Na2CO3·10H2O (Cc): calculated and measured properties

Volume. Calculations give 8.44 Å³/atom with r2SCAN+rVV10. In the lab it is 8.81 Å³/atom (diffraction).

Density. Calculations give 1.56 g/cm³ with r2SCAN+rVV10. In the lab it is 1.46 g/cm³ (natron, specific gravity) and 1.44 g/cm³ (298 K).

Formation energy. Calculations give -1.213 eV/atom with r2SCAN+rVV10. Experiment gives -4081.3 kJ/mol for Na2CO3(H2O)10, or -1.175 eV/atom (formation enthalpy, natron) and -4077 kJ/mol for Na2CO3(H2O)10, or -1.174 eV/atom (formation enthalpy, 298 K).